Simulation summary

| formula | space group | system | experimental value | theory | result |
|---|---|---|---|---|---|
| Bi₂₄O₄₁V₂ | P222, #16 | - | - | PBEsol, for one domain at 0 K | absolute value of the piezoelectric charge constant d_33 along the c axis 0.0 pC/N |
| AgCd2InS4 | I-42m | - | - | PBEsol, with HSE06's band energies | hole weighted mobility μ_w (mobility × DOS mass^(3/2)) 38 cm²/(V s); basal-plane hole mobility (tetragonal, trigonal or hexagonal crystal) 33 cm²/(V s) |
| FeSc₆Te₂ | P6̄2m, #189 | - | - | DFT (r2SCAN) | formation enthalpy -0.65 eV per atom |
| AlN₂Y | Pmc2₁, #26 | - | - | PBEsol, with the gap widened to HSE06's | high-frequency dielectric constant with the band gap corrected to the HSE06 value 5.3; static permittivity ε_s (HSE06-corrected band gap) 12.0 |
| beta-CrHgO₄ | - | - | - | DFT (r2SCAN) | electronic dielectric permittivity ε_el (r2SCAN meta-GGA) 4.66 |
| Al₂Hf₅N₃ | R3̄m, #166 | - | - | DFT (r2SCAN) | volume 14.8 Å3/atom |
| cubic pyrochlore Ge₂O₇Tb₂ | - | - | - | DFT (r2SCAN) | lattice thermal conductivity along the most conductive direction at 300 K (BTE, r2SCAN) 5.96 W/m·K |
| Cd₇Cs₃ | Cmmm, #65 | - | - | DFT (r2SCAN) | crystal density 5.32 g/cm3; E_hull (compound itself excluded from the hull) 28 meV atom⁻¹; cohesive energy (E_coh) 1.02 eV per atom; total DOS at the Fermi energy 0.65 per eV per atom |
| cubic Na3SbSe4 | I-43m | - | - | DD-r²SCANH with spin-orbit coupling | calculated VBM–CBM gap 2.39 eV |
| BaSr2IrO5 | Immm | - | - | DFT (r2SCAN) | crystal density 7.11 g/cm3; E_hull (compound itself excluded from the hull) 9 meV atom⁻¹; cohesive energy (E_coh) 5.37 eV per atom; total DOS at the Fermi energy 0.21 per eV per atom |
| C₃Cr₂Ti₂ | C2/m, #12 | - | - | DFT (r2SCAN) | bulk elastic modulus 197 GPa |
| (103) InMg₄Ni surface | P4/mmm, #123 | without spin polarization | - | DFT (r2SCAN) | E_vac − E_F 3.75 eV |
| As₁₂O₂₀Ru | I23, #197 | - | - | hybrid DFT (HSE06) | calculated smallest direct gap 2.52 eV |
| La2O2(O2) | C2/m | - | - | DFT (r2SCAN) | net magnetic moment μ 0.00 μ_B/atom |
| InKTe₂ | I4/mcm, #140 | - | - | r²SCAN+rVV10 | shear modulus 14 GPa; E-modulus 35 GPa |
| Gd₂In₅ | Cmmm, #65 | - | - | DFT (r2SCAN) | net magnetic moment μ 0.00 μ_B/atom |
| Al₂BaO₇Sb₂ | R32, #155 | - | - | Boltzmann equation in the hybrid HSE06 | coherence (tunnelling) conductivity normalised to total κ_L at 300 K (HSE06 + BTE) 6.00 %; max/min LTC anisotropy at 300 K (DFT-HSE06 + BTE) 1.59; smallest eigenvalue of the HSE06 κ_l tensor at 300 K 1.98 W/m·K; mean frequency-normalised phonon linewidth at 300 K from HSE06 Boltzmann transport 2.00 %; HSE06-BTE ⟨κ_l⟩ at 300 K 2.77 W/m·K |
| (101̄2) B₄CrTa surface | P6/mmm, #191 | - | - | DFT (r2SCAN) | surface energy per unit area 2.30 J m-2 |
| C₃In₂N₆ | R3̄c, #167 | - | - | DFT (r2SCAN) | r2SCAN phonon thermal conductivity in the a direction at 300 K from Boltzmann transport theory 3.48 W/m·K; lattice thermal conductivity along the b axis at 300 K (BTE, r2SCAN) 3.48 W/m·K; κ_ph ∥ c (300 K, BTE, r2SCAN) 6.62 W/m·K; MFP below which phonons contribute 50% of κ_lat at 300 K (r²SCAN, BTE) 24.7 nm; directionally averaged lattice thermal conductivity κ_l at 300 K for a monoisotopic composition (Peierls–Boltzmann equation, r2SCAN) 4.53 W/m·K; four-phonon (4ph) share of scattering among the phonons responsible for heat transport at 300 K from the Peierls–Boltzmann equation in r2SCAN 31.3 % |
| H-phase AlNTi₂ | - | - | - | DFT (r2SCAN) | ρ_ph(300 K) along the best-conducting direction (r2SCAN, SOC-corrected where applicable) 15.91 μΩ-cm |
| Ru5CuAl6 | Immm | - | - | linear response in r²SCAN | r2SCAN e-ph coupling parameter λ (incl. SOC correction, if any) 0.20 |
| AgInSe₄Sn | I4̄, #82 | - | - | hybrid DFT (HSE06) | min[E_CB2(k) − E_CB1(k)] for k near the CBM (HSE06, up to 5 eV) 1.66 eV |
| BiCaO₃ | P2₁/c, #14 | - | - | r²SCAN+rVV10 | net magnetic moment μ 0.00 μ_B/atom |
| BaMg5Au2 | Immm | - | - | DFT (r2SCAN) | volume 24.8 Å3/atom |
| alpha-AlCl₄Cu | - | - | - | r²SCAN+rVV10 | formation enthalpy -1.44 eV per atom |
| ClSSr | Cmce, #64 | - | - | r²SCAN+rVV10 | formation enthalpy -2.22 eV per atom |
| Rb2Te2 | Pbam | - | - | HSEsol | ε_inf 5.15; lowest Γ-point optical vibrational wavenumber 26 cm^-1; frequency of the highest optical mode at the Γ point (LO–TO splitting included) 176 cm^-1 |
| CdS₄Sc₂ | Fd3̄m, #227 | - | - | DFT (r2SCAN) | crystal density 3.52 g/cm3; E_hull (compound itself excluded from the hull) -22 meV atom⁻¹; cohesive energy (E_coh) 4.80 eV per atom |
| N₂OTiZn₂ | P2₁, #4 | - | - | DFT (r2SCAN) | net magnetic moment μ 0.00 μ_B/atom |
| BeZnSi2P4 | I-4 | - | - | TASK | calculated direct–fundamental bandgap difference (TASK) 0.03 eV |
| (010) In₄PrRh surface | Cmcm, #63 | - | - | r²SCAN+rVV10 | surface energy per unit area 1.18 J m-2 |
| GeO₄Zr | I4₁/a, #88 | - | highest zone-centre phonon 802 cm⁻¹ (powder, Raman spectroscopy) | DFT (r2SCAN) | Raman scattering efficiency of the strongest peak above 50 cm⁻¹ 129.0 10⁻⁹ per cm and steradian; total Raman scattering efficiency above 50 cm⁻¹ (excluding LO modes) 496.5 10⁻⁹ per cm and steradian; strongest-peak-to-total Raman area ratio A_peak/A_total 26 %; highest Γ-point phonon frequency without LO–TO splitting 794 cm^-1 |